## NaCl-type mercury telluride
GGA-PBEsol results
volume: 26.4 Å³/atom
observed: HgTe (F-43m): volume = 33.50 Å³/atom (diffraction)

## Na2LiS3 (Amm2)
SevenNet-l3i5 (machine-learned potential) results
volume: 21.2 Å³/atom